Simulation summary

At the DFT-LDA level, ordered Ge0.75Si0.25 in C2/m (under uniaxial strain of +1% in the [001] direction) (remark: without LO-TO splitting) shows a highest zone-center phonon frequency of 466 cm⁻¹.
According to DFT (PBEsol), CuTaS3 in Pnma (+2% biaxial strain in the (001) plane) has a volume of 20 Å³ per atom. When unstrained CuTaS3 (Pnma) is measured, the volume is 19.80 Å³/atom (diffraction).
According to DFT (PBEsol), Sb2O3 in P-3m1 has a theoretical smallest direct gap of 0.711 eV. In the lab, Sb2O3 (Pccn) shows an optical gap of 3.32 eV (taking the transition as direct, at an unstated temperature, by diffuse reflectance, on a powder).
According to DFT (PBEsol), FePt3 in P4/mmm ((001) in-plane biaxial strain of +1%) has a density of states within about 0.4 eV of the Fermi level of 0.947 states/eV per atom, a largest spin moment on one atom of 3.239 μB, an energy relative to the unstrained cell of 2.633 meV/atom and a mean in-plane stress, positive in tension of 2.839 GPa. In experiments on unstrained FePt3 (Pm-3m), the ordered moment is 3.3 μB (for Fe, neutron diffraction).